| crystal | symmetry | system | lab value | method | remark | result |
|---|---|---|---|---|---|---|
| gallium(III) bromide | #14 | - | - | BEEF-vdW | - | lattice constant a 9.328 Å; lattice constant b 5.998 Å; lattice constant c 11.656 Å; cell angle β 108.13 degrees |
| titanium(IV) chloride | #14 | - | - | r2SCAN | - | cohesive energy 3.79 eV per atom |
| B3 aluminum antimonide | - | - | highest zone-centre phonon = 319 cm⁻¹ (infrared reststrahlen reflectivity) | PBE0 | without LO-TO splitting | highest zone-center phonon 321 cm-1 |
| BaSn2S5 | Pccn | - | BaSn2S5 (orthorhombic): band gap = 2.35 eV (single crystal, approximate value) | r2SCANh | - | computed band gap 2.64 eV |
| gold trichloride | #14 | - | volume = 26.81 Å³/atom (diffraction) | AM05 | it relaxed far from the starting structure | volume 69.3 Å³/atom |
| rock-salt chromium mononitride | - | - | - | HSEsol | in its own antiferromagnetic order | magnetic moment 0.00 μB/atom |
| corundum-type vanadium(III) oxide | #167 | - | bulk modulus = 197 GPa (powder, synchrotron X-ray diffraction in helium to 18.9 GPa) | PBE0 | - | bulk modulus 228 GPa |
| Cs2HgSe2 | Pbam | on the r2SCAN+rVV10 structure | optical gap = 3.0 eV (at an unstated temperature, by diffuse reflectance, on a powder) | GLLB-SC | - | computed band gap 3.85 eV |